Simulation summary

compound  space group  system  theory  remark  result  measured
trigonal lithium hexafluorozirconate  -  -  PET-OMAD-S (machine-learned potential)  -  volume 11.0 Å³/atom  volume 11.12 Å³/atom (diffraction)
Mg3CoAu2  P4/mmm  -  PET-OMat-S (machine-learned potential)  -  bulk modulus 83 GPa  -
LiGaSe2  P-4m2  -  TASK  doubtful  hole mass (harmonic mean over directions) 0.812 m_e  -
Sn3Ge2Si  P3m1  -  DFT-PBEsol  -  volume 28.1 Å³/atom  -
Sr2Pb2Mg2P2BiSb  Cm  -  DFT-PBEsol  -  density 6.045 g/cm³; mean distance to the nearest neighbour 2.797 Å; lattice constant a 16.25 Å; lattice constant b 4.427 Å; lattice constant c 7.875 Å; β of the conventional cell 90.01 °  -
Ir2NiSn  P4/mmm  -  DFT (LDA)  -  formation energy -0.02 eV/atom  -
Rb2MgMnF6  P4/mmm  +1.5% biaxial strain in the (001) plane  MACE-MPA-0 (machine-learned potential)  not the ground state  energy relative to the unstrained cell 2.362 meV/atom; mean in-plane stress, positive in tension 1.611 GPa  -
FeRuO4  I4_1md  on the lattice of FeSbO4  DFT-r2SCAN  doubtful  largest spin moment on one atom 3.900 μB  -
LaMoN3  P2_1/m  +1% biaxial strain in the (001) plane  DFT-HSE06  -  volume 16.8 Å³/atom  -
copper gallium sulfide (CuGaS2)  F-43m  -  DFT-HSE06  -  computed band gap 0.00 eV  CuGaS2 (I-42d): band gap 2.33 eV
Hf4GaC2Te  P-6m2  -  PET-OMat-S (machine-learned potential)  -  formation energy -0.80 eV/atom  -
TlFeSe2  C2/m  -3% uniaxial strain along [010], other dimensions held  optB86b-vdW  not the ground state; doubtful  density of states within about 0.2 eV of the Fermi level 0.681 states/eV per atom  -
PbCd2Se2Te  P3m1  -  DFT-r2SCAN  -  formation energy -0.57 eV/atom  -
Be8HfTi3  Fmmm  -  HISS  -  density of states within about 0.4 eV of the Fermi level 0.410 states/eV per atom  -
Cr3Sn  Pm-3n  -  DFT-HSE06  doubtful: it includes the strain energy of another functional's geometry  formation energy 1.16 eV/atom  -
Ti2NbSb  Ama2  -  DFT-HSE06  -  density of states within about 0.2 eV of the Fermi level 0.863 states/eV per atom  -
SnPt2Se6  C2/m  -1% uniaxial strain along [010]  DFT (LDA)  -  mean electron effective mass 0.37 m_e  -
oxammite (C2H10N2O5)  -  +2.4% biaxial strain in the (100) plane  RS-DDH  -  computed band gap 7.57 eV  -
TiCo7  P-6m2  -0.75% biaxial strain in the (0001) plane  DFT-PBEsol  doubtful  volume 10.7 Å³/atom  -
Y3RuZn3Ge2  P-62m  -  DFT-HSE06  -  density of states within about 0.2 eV of the Fermi level 0.396 states/eV per atom  -
Zr2IrCo  R-3m  +1.5% shear strain between [110] and [001]  MACE-MPA-0 (machine-learned potential)  -  energy relative to the unstrained cell 0.525 meV/atom; shear stress 0.644 GPa  -
La3Cu2Ge4  C2/m  +2.4% uniaxial strain along [100]  MACE-MPA-0 (machine-learned potential)  -  energy relative to the unstrained cell 3.797 meV/atom; uniaxial stress, positive in tension 2.194 GPa  -
TiAg6Al6  Immm  -  PET-OMat-S (machine-learned potential)  -  formation energy -0.02 eV/atom  -
BaCoBi2  Cmcm  -  DFT-r2SCAN  -  density of states within about 0.2 eV of the Fermi level 0.642 states/eV per atom; spin polarisation near the Fermi level -50.15 %; largest spin moment on one atom 1.175 μB  -